optPBE-vdW run on B3AlSb3As (No. 25) finished: volume = 20.1 A^3/atom
GW (G₀W₀@HSE06) run on spinel Mg2GeO4 finished: calculated E_gap = 6.49 eV; vs experiment: Mg2GeO4 (spinel, Fd-3m): optical gap 5.1 eV (film, spectroscopic ellipsometry)
HSE run on Ga3AlN4 (Pmm2), neutral Ga vacancy (site 1 of 2), 32-atom cell finished: calculated maximum gap around the Fermi energy = 1.458 eV, calculated ε(lowest unoccupied) − ε(highest occupied) = 1.033 eV, net spin magnetisation per cell = 3 Bohr magnetons, maximum site-projected spin moment = 0.623 Bohr magnetons; vs experiment: Ga3AlN4 (alloy, P63mc): band gap 3.95 eV (film, 106 nm, 300 K, spectroscopic ellipsometry)
HSE run on Ni3Cu7(010) slab (No. 12), 7.1 Å thick film finished: density of electronic states g(E) within roughly 0.2 eV on either side of the Fermi level = 0.274 states/eV per atom